As measured, ZnWO4 (P2/c) has a volume of 11.03 Å³/atom (diffraction). CHGNet 0.3.0+D3(BJ) (machine-learned potential) gives ZnWO4 (space group C2/c) a volume per atom of 11.9 Å³ per atom.
PBEsol predicts that phosphorus on the nitrogen site (P_N) (site 2 of 4) in rhombohedral Ga5AlN6 (space group R3, #146) (1 of 24 replaced) has an energy of substitution of 2.41 eV.
In experiments on Ga0.75Al0.25As (alloy, F-43m), the band gap is 1.81 eV (film, 300 K, direct, reflectivity). MS2 gives tetragonal Ga3AlAs4 (space group P-42m, #111) (at a (001) biaxial strain of -1.2%) a theoretical largest energy gap near the Fermi level of 1.325 eV and a theoretical energy of the lowest unoccupied state relative to the highest occupied state of 1.325 eV.
PBE predicts that a (110)-oriented tetragonal Ni2Au3Al3 surface (space group P4mm, #99) (film thickness 9.2 Å) has a work function φ of 4.55 eV.